Simulation summary

Within LC-ωPBE, Ca2ScIO6 in R3 is found to have a lowest zone-centre optic mode frequency (negative when imaginary) of 127.5 cm-1.

ordered Sn0.5Ge0.5 in Imm2 (+3.38% shear, axes [010] and [100]) was studied in SOGGA, where its lowest zone-centre optic mode frequency (negative when imaginary) equals 27.75 cm-1.

Within WC+SOC, CaRu2Sb2 in I4/mmm is found to have a mean density of states in a window of roughly ±0.2 eV centred on EF of 0.364 states/eV per atom.

Be2Zn3Se3Te2 in R3m was studied in DD-PBE0+SOC, where its theoretical band gap equals 1.44 eV.

Within LDA, L12 CrPt3 (under biaxial strain of +0.75% in the (001) plane) is found to have a cell volume per atom of 14.1 Å^3/atom. Measurements on unstrained CrPt3 (Pm-3m) find a volume of 14.52 Å³/atom (diffraction).

Within PBEsol, HfNbSnC in P-3m1 is found to have an elastic tensor component C33 of 279.7 GPa, an elastic tensor component C44 of 115.3 GPa, a Poisson's ratio (Hill) of 0.250, an isotropic aggregate VP of 5.337 km s⁻¹, a polycrystalline transverse sound velocity of 3.082 km s⁻¹ and a Debye temperature (elastic) of 402.3 K.

HfNb2AlC4 in Pmmm was studied in PET-OMAD-S (machine-learned potential), where its B0 equals 258 GPa.

CuHg2BSe4 in I-4 was studied in MACE-MPA-0 (machine-learned potential), where its cell volume per atom equals 23.4 Å^3/atom.

BeCd2Se3 in P3m1 was studied in r²SCAN, where its electron effective mass equals 0.14 m_0.

Na2Li2PtO4 in C2/m was studied in mBEEF (remark: doubtful: the cell isn't fully relaxed), where its theoretical band gap equals 2.02 eV.

Sn5Si2C in P3m1 (pressure: 2 GPa) was studied in r²SCAN, where its theoretical band gap equals 0.00 eV.

TaTi3C4 in Cmmm was studied in PBEsol, where its resistivity ρ at 300 K equals 13.7 micro-ohm cm.